{"compound": "alpha-MnSO4", "observed": "volume 12.09 Å³/atom (diffraction)", "method": "RPBE", "mean atomic volume [Å³ per atom]": 13.3}